Computed values

| Crystal | Space group | expt. | Method | Atomic volume [Å3/atom] |
|---|---|---|---|---|
| MgCu$_4$In | F$\bar{4}$3m | - | r2SCAN meta-GGA | 14.2 |
| anti-CdCl2-type Cs$_2$O | R$\bar{3}$m | volume 33.10 Å³/atom (diffraction) | vdW-DF3-opt2 | 32.3 |
| NaLiBe$_2$N$_2$ | P$\bar{1}$ | - | r2SCAN+rVV10 | 9.6 |
| SrBiO$_2$Br | I4mm | SrBiO2Br (Cmcm): volume 20.88 Å³/atom (diffraction) | optB86b-vdW | 20.9 |
| PdZnCsF5 | No. 74 | - | r2SCAN+rVV10 | 15.9 |
| Ra2LaBiO6 | R-3 | - | r2SCAN meta-GGA | 17.6 |
| TmRu$_3$Si$_2$ | P6/mmm | - | r2SCAN meta-GGA | 15.8 |
| NaTiVO$_4$ | P2$_1$ | - | r2SCAN+U | 10.3 |
| chalcopyrite ZnSiAs2 | I-42d | - | r2SCAN+rVV10 | 21.2 |
| LiLuMgAg | F$\bar{4}$3m | - | r2SCAN meta-GGA | 21.0 |
| Li2RbBr3 | No. 36 | - | r2SCAN+rVV10 | 30.4 |
| perovskite YMnO$_3$ | - | YMnO3 (P63cm): volume 12.37 Å³/atom (180 K, diffraction) | r2SCAN meta-GGA | 11.3 |